Simulation summary

According to LDA, AlN6ScY4 in C2/m, No. 12 (remark: doubtful: the gap is so narrow that the bands may be inverted) has a mean electron effective mass of 0.21 m_e.
According to CHGNet 0.3.0+D3(BJ) (machine-learned potential), 2H-tin disulfide in P-3m1, No. 164 (remark: without LO-TO splitting) has a highest zone-center phonon frequency of 271 cm-1. Experimentally, SnS2 (P-3m1) has a highest zone-centre phonon of 339 cm⁻¹ (single crystal, room-temperature far-infrared reflectivity).
According to PBEsol, B4Ir4LaLuN2 in Cmmm, No. 65 has a density of states within about 0.4 eV of the Fermi level of 0.193 states/eV per atom, a shear modulus (Hill average) of 97.81 GPa, a Young's modulus (Hill average) of 259.7 GPa, a highest zone-centre vibration of the computed cell of 1179 cm⁻¹, a Poisson's ratio (Hill average) of 0.328 and a longitudinal speed of sound in a polycrystal of 5.413 km/s.
At the r²SCAN-L level, Ag2BaMgPd2 in P-3m1, No. 164 shows a density of states within about 0.2 eV of the Fermi level of 0.399 states/eV per atom.
At the HSE06 level, GeIn4P2S in I-42m, No. 121 (remark: doubtful) shows a hole mass (harmonic mean over directions) of 0.250 m_e.
At the LAK level, C16 NiZr2 in I4/mcm, No. 140 (remark: doubtful: it includes the strain energy of another functional's geometry) shows a formation energy of -0.21 eV/atom. In experiments on NiZr2 (I4/mcm), the formation enthalpy is -112 kJ/mol, or -0.386 eV/atom (powder, calorimetry).
At the SevenNet-l3i5 (machine-learned potential) level, CoMo3 in Immm, No. 71 (+1% strain along [001], no Poisson relaxation) shows an energy relative to the unstrained cell of 1.369 meV/atom and a uniaxial stress, positive in tension of 2.948 GPa.
According to r2SCAN, Al2AsGa2N3 in P3m1, No. 156 has a volume of 13.2 Å³/atom.
At the rVV10 level, PtPdS4 in P21/c shows a computed smallest direct gap of 0.994 eV.
According to MS-B86bl, cubic tetranickel nitride (+1.2% (001) biaxial strain) has a computed band gap of 0.00 eV.
At the HSE12s level, KCu4P3 in R-3m shows a volume of 17.7 Å³/atom.
According to PBEsol, BrNSrZn in R-3m, No. 166 has a volume of 18.3 Å³/atom.
According to PBEsol, N2OSiTi in I4mm, No. 107 has a hole mass (harmonic mean over directions) of 0.714 m_e.
At the r²SCAN+SOC level, CaTiPt2Sn in I-4m2 shows a density of states within about 0.2 eV of the Fermi level of 0.692 states/eV per atom.
According to LDA, MnIr2 in Cmmm (remark: doubtful) has a volume of 12.8 Å³/atom.
According to HISS+SOC, Au2Cs2KP2Rb in Pm, No. 6 (at a pressure of 8 GPa) has a computed band gap of 1.17 eV.
At the PBEsol level, Cd2HgSe4Zn in R3m, No. 160 shows a lowest optical phonon at the zone centre (negative if imaginary) of 22.03 cm⁻¹ and a lattice thermal conductivity across the c axis at 300 K of 2.094 W/(m K).
At the SevenNet-l3i5 (machine-learned potential) level, IN3Na2 in P4/mbm, No. 127 shows an elastic constant C11 of 13.07 GPa, an elastic constant C12 of 54.48 GPa, an elastic constant C13 of 3.20 GPa, an elastic constant C33 of 54.28 GPa and an elastic constant C44 of -1.98 GPa.
At the HSE06 level, Cu7Al in Fm-3m shows a formation energy of -0.10 eV/atom.
According to PBEsol, ZnTl2SnP4 in I-42m has a formation energy of 0.02 eV/atom.
According to r2SCAN, C5SiV4W2 in P3m1, No. 156 has a resistivity from phonons at 300 K (in the basal plane) of 97.64 μΩ cm, a resistivity from phonons at 300 K (along c) of 2249 μΩ cm, an electron-phonon coupling constant λ of 0.925 and an electrons' mean free path at 300 K of 1.655 nm.
According to GFN1-xTB (tight binding), As3Ga2In in P6_3mc, No. 186 has a volume of 24.5 Å³/atom.
At the r2SCAN level, TiWZn4 in P4/mmm, No. 123 (remark: doubtful) shows a resistivity from phonons at 300 K (in the basal plane) of 11.09 μΩ cm.
At the MS0 level, PS3Tl3 in R3m, No. 160 shows a formation energy of -0.31 eV/atom.
According to M06-HF, rocksalt magnesium selenide in Fm-3m, No. 225 has a computed smallest direct gap of 8.089 eV. Experimentally, MgSe (zinc blende, F-43m) has a band gap of 4.05 eV (300 K).
According to AM05, Ta4C in I41/amd has a density of states within about 0.2 eV of the Fermi level of 0.503 states/eV per atom.
According to LDA, Cd2S3Sn2Te in Amm2, No. 38 (fixed Pb2Sn2S3Te cell) has a density of states within about 0.2 eV of the Fermi level of 0.181 states/eV per atom.
At the r2SCAN level, Se2TeY2 in Immm, No. 71 shows a lowest optical phonon at the zone centre (negative if imaginary) of 41.71 cm⁻¹, a mean lattice thermal conductivity at 300 K of 5.062 W/(m K) and a mean lattice thermal conductivity at 300 K with a single isotope of each element of 5.130 W/(m K).
At the r2SCAN level, CdSSe2Zn2 in Cm, No. 8 (+1% uniaxial deformation along [100]) shows a longest distance from Cd to its first shell of neighbours of 2.655 Å and a mean transverse strain of -0.279 %.
At the HISS level, Au2Mo3Ta in Amm2, No. 38 shows a volume of 16.2 Å³/atom.
According to AM05, AgAl in Pmmn, No. 59 has a density of states within about 0.4 eV of the Fermi level of 0.259 states/eV per atom, a Drude plasma energy (mean over directions) of 6.663 eV and a resistivity times mean free path, ρλ (mean over directions) of 12.75 10⁻¹⁶ Ω m².
According to LDA, InNb2 in I4/mmm, No. 139 has a volume of 18.6 Å³/atom.